## ordered Hf0.5Ti0.5O2 (Pnc2, #30), +2.4% biaxial strain in the (001) plane
PBE0 results
calculated band gap: 5.23 eV
measured: Hf0.5Ti0.5O2 (orthorhombic, Pbcn): optical gap = 3.42 eV (film, annealed, indirect allowed transition, XPS Hf:Ti 0.38:0.62, optical absorption)

## wurtzite AlSb
r2SCAN results
volume: 29.5 Å³/atom
measured: AlSb (F-43m): volume = 28.86 Å³/atom (diffraction)

## Co2NiSn (Fm-3m, #225)
PBEsol results
volume: 12.5 Å³/atom

## AgBiCl4, sheet, +4% uniaxial strain along a shortest lattice vector
PBEsol results
calculated smallest direct gap: 1.424 eV

## CdI2-type NiO2, +1% biaxial strain in the (0001) plane, other dimensions held
PBE+D3(BJ) results
remark: doubtful
static dielectric constant: 16.1

## HfV (R-3m)
MACE-MPA-0 (machine-learned potential) results
volume: 18.2 Å³/atom

## Sc2In3YN6 (Cm, #8)
PBE results
electron effective mass: 0.20 m_e

## MgZnO2 (R-3m)
r2SCAN+D3(BJ) results
calculated smallest direct gap: 3.676 eV
measured: MgZnO2 (alloy, P63mc): band gap = 4.5 eV (film)

## ordered Zr0.75Ti0.25Si (Pm, #6)
TPSS results
density of states within about 0.2 eV of the Fermi level: 0.285 states/eV per atom

## Hg2HfSe4 (I-4, #82)
PET-OMAD-S (machine-learned potential) results
shear modulus (Hill average): 11.04 GPa
Young's modulus (Hill average): 28.66 GPa
elastic constant C11: 34.90 GPa
elastic constant C12: 19.54 GPa
elastic constant C13: 18.49 GPa
elastic constant C33: 30.81 GPa

## Fe2SO4 (P21/c, #14)
r2SCAN results
largest spin moment on one atom: 3.630 μB

## ordered Ga0.2Al0.8As (R3m, #160), +1.2% uniaxial strain along [0001]
PBEsol results
energy relative to the unstrained cell: 1.256 meV/atom
uniaxial stress, positive in tension: 1.499 GPa

## ordered Ge0.1875Si0.8125 (Cm, #8), -1% uniaxial strain along [100]
AM05 results
calculated band gap: 0.46 eV

## Mo3ReS8 (Pmm2, #25), +0.5% uniaxial strain along [100]
PBE+D3(BJ) results
volume: 17.2 Å³/atom

## SbNiS3 (C2/m, #12)
r2SCAN+rVV10 results
density of states within about 0.2 eV of the Fermi level: 0.422 states/eV per atom

## MgGeO3 (P4mm, #99)
PBE+D3(BJ) results
calculated band gap: 1.35 eV
measured: MgGeO3 (Pbca): optical gap = 5.68 eV (polycrystal, 295 K, diffuse reflectance)

## VMnB4 (Pmmm, #47), -1.2% biaxial strain in the (100) plane
PBE results
volume: 7.6 Å³/atom

## half-Heusler LiZnAs
MACE-MPA-0 (machine-learned potential) results
volume: 17.9 Å³/atom

## ordered Zr0.5Ti0.5Ge (Pmmn, #59)
PBE results
remark: doubtful: it includes the strain energy of another functional's geometry
formation energy: -0.53 eV/atom

## Mn2FeNi (P4/mmm)
optB88-vdW results
density of states at the Fermi level: 0.846 states/eV per atom
mean Fermi velocity: 2.468 10⁵ m/s
spin polarisation near the Fermi level: 31.02 %
largest spin moment on one atom: 2.967 μB

## LaLuAl2O6 (I-42m, #121), +2.4% uniaxial strain along [001]
PBE results
mean transverse strain: -0.786 %

## Al2PAs (Cm)
rSCAN results
remark: doubtful: it includes the strain energy of another functional's geometry
formation energy: -0.70 eV/atom

## HfZr2GeO8 (P-4m2, #115), at 10 GPa
PBE results
lattice constant a: 3.501 Å
lattice constant c: 10.42 Å
density: 7.303 g/cm³
mean distance to the nearest neighbour: 2.007 Å
shortest distance from O to its first shell of neighbours: 1.963 Å
longest distance from O to its first shell of neighbours: 2.030 Å

## h-BN (P63/mmc), +1.5% biaxial strain in the (0001) plane
r2SCAN+rVV10 results
remark: without LO-TO splitting
highest zone-center phonon: 1286 cm-1
measured: unstrained BN (hexagonal, AA' stacking, P63/mmc): highest zone-centre phonon = 1366 cm⁻¹ (Raman spectroscopy)